At the HSE06@PBE level, ordered RbBr<sub>0.5</sub>I<sub>0.5</sub> (P4/mmm) shows a calculated smallest direct gap of 4.307 eV.
According to HSE06@PBE, SnGe<sub>3</sub>O<sub>7</sub> (C2) has a calculated smallest direct gap of 3.270 eV.
At the r2SCAN+D3(BJ) level, Sc<sub>4</sub>Y<sub>3</sub>N<sub>7</sub> (C2/m) shows a volume of 12.7 Å³ per atom.
At the SevenNet-l3i5 (machine-learned potential) level, PbZnSe<sub>2</sub> (R-3m) (-3.6% (0001) biaxial strain) shows an energy relative to the unstrained cell of 17.62 meV/atom and a mean in-plane stress, positive in tension of -3.352 GPa.
At the PBEsol+SOC level, CaCdZn<sub>2</sub>O<sub>4</sub> (Amm2) (biaxially strained by +3% in the (010) plane, cell otherwise fixed) shows a hole mass (harmonic mean over directions) of 0.550 m_e.
According to rev-vdW-DF2, Ca<sub>3</sub>Ga<sub>8</sub> (Immm) (remark: doubtful: it includes the strain energy of another functional's geometry) has a formation energy of -0.45 eV per atom.
According to DFT-PBEsol, dyscrasite (Ag<sub>3</sub>Sb) (Pmm2) (+1% (001) biaxial strain) has a longest distance from Sb to its first shell of neighbours of 3.184 Å and a strain normal to the (001) plane of -1.248 %.
According to DFT-PBE, π-Mg<sub>3</sub>FeAl<sub>9</sub>Si<sub>5</sub> has a formation energy of -0.12 eV per atom.
According to DFT-PBEsol, CuGaSe2 (P4/mmm) (-1.5% uniaxial strain along [001]) has a volume of 17.6 Å³ per atom. When unstrained CuGaSe2 (I-42d) is measured, the volume is 21.76 Å³/atom (293 K, diffraction).
According to PET-MAD-S 1.6 (machine-learned potential), Ge3C (P3m1) has a volume of 17.0 Å³ per atom.
According to DFT-PBEsol, Cd3Ga8 (Immm) (remark: doubtful: it relaxed to a cell whose proportions differ from the given one's by over 8%) has a formation energy of 0.10 eV per atom.
According to PBEsol+D3(BJ), K5CuS3 (P-62m) has a calculated band gap of 0.59 eV.
At the DFT-PBEsol level, GeSnO<sub>3</sub> (Pm-3m) shows a volume of 12.9 Å³ per atom.
At the PBE0@PBE level, Ge<sub>2</sub>Bi<sub>2</sub>S<sub>2</sub>Te<sub>3</sub> (Cm) shows a calculated band gap of 1.72 eV.
At the MACE-MPA-0 (machine-learned potential) level, Pd<sub>2</sub>Ru<sub>2</sub>GeSi (P-6m2) shows an elastic constant C11 of 255.7 GPa, an elastic constant C12 of 327.0 GPa, an elastic constant C13 of 182.6 GPa, an elastic constant C33 of 383.9 GPa and an elastic constant C44 of 60.20 GPa.
According to DFT-r2SCAN, HfSn3O8 (C222) (-2.25% biaxial strain in the (001) plane) has a lattice constant a of 5.510 Å, a lattice constant b of 10.15 Å, a lattice constant c of 5.786 Å, a density of 6.798 g/cm³, a mean distance to the nearest neighbour of 2.048 Å and a shortest distance from Hf to its first shell of neighbours of 2.048 Å.
At the GFN1-xTB (tight binding) level, ordered Ge<sub>0.3</sub>Si<sub>0.7</sub> (R3m) shows an elastic constant C13 of 45.24 GPa, an elastic constant C33 of 152.9 GPa, an elastic constant C44 of 37.90 GPa, a Poisson's ratio (Hill average) of 0.275, a Vickers hardness (empirical estimate) of 6.499 GPa and a longitudinal speed of sound in a polycrystal of 6.748 km/s.
According to DFT-PBEsol, CaAg<sub>5</sub> (P6/mmm) has a formation energy of -0.16 eV per atom.
At the PBEsol+D3(BJ) level, ZnSiN<sub>2</sub> (R3m) (remark: doubtful: it includes the strain energy of another functional's geometry) shows a formation energy of -0.87 eV per atom.
According to DFT-PBEsol, Cr<sub>3</sub>AlB<sub>4</sub> (Pmmm) has a lattice constant a of 2.903 Å, a lattice constant b of 2.918 Å, a lattice constant c of 8.038 Å, a density of 5.516 g/cm³ and a mean distance to the nearest neighbour of 1.948 Å. Measurements on it find a = 2.96, b = 2.98, c = 8.01 Å (diffraction, on the paper's own axes).
According to RPBE, Be<sub>3</sub>ZnO<sub>4</sub> (Amm2) (+3.6% [001]/[010] shear strain) has a hole mass (harmonic mean over directions) of 1.353 m_e.
According to DFT-PBEsol, KNbO3 (Amm2) (started as Amm2) has a formation energy of -2.72 eV per atom. When it is measured, the formation enthalpy is -1336 kJ/mol (orthorhombic perovskite, powder, 298 K, oxide melt solution calorimetry with thermochemical cycle).
According to DFT-PBE, WTiV2O8 (C2/m) (+1.5% uniaxial strain along [100]) has a longest distance from V to its first shell of neighbours of 2.019 Å and a mean transverse strain of -0.565 %.
At the rev-vdW-DF2 level, 2H-SiC ([11-20] axis strained uniaxially by -0.75%) shows a mean electron effective mass of 0.35 electron masses. In experiments on unstrained SiC (α, wurtzite, P63mc), the electron mass is 0.6 m_e.
According to DFT-HSE06, TaVO5 (Pm) (on the lattice of TaNbO5) has a calculated band gap of 1.49 eV.
At the DFT-PBE level, MnSe (P6<sub>3</sub>/mmc) (remark: not the ground state) shows a density of states within about 0.2 eV of the Fermi level of 0.744 states/eV per atom, a mean Fermi velocity of 3.410 10⁵ m/s, a spin polarisation near the Fermi level of -4.26 % and a largest spin moment on one atom of 3.644 μB.
At the DFT-r2SCAN level, CsRbPdIBr5 (Imm2) (sheared by +1.5% between the [010] and [100] axes) shows an energy relative to the unstrained cell of 0.155 meV/atom and a shear stress of 0.094 GPa.
At the DFT-r2SCAN level, KYS2 (R-3m) (+3% biaxial strain in the (0001) plane) shows a static dielectric constant of 11.9.
According to PBE+D3, post-perovskite Ga<sub>2</sub>O<sub>3</sub> has a calculated band gap of 1.46 eV. In experiments on Ga2O3 (C2/m), the band gap is 4.98 eV.
According to PET-OMat-S (machine-learned potential), Mo (Im-3m) (at 3 GPa) has a volume of 15.6 Å³ per atom. Experiment gives Mo (Im-3m) at ambient pressure a volume of 15.59 Å³/atom (diffraction).
According to PET-MAD-S 1.6 (machine-learned potential), a two-dimensional structure of WReS<sub>4</sub> has a formation energy of -0.66 eV per atom.
According to DFT-PBEsol, LiBiHfTiO<sub>6</sub> (F-43m) (P = 9 GPa) has a calculated smallest direct gap of 1.492 eV.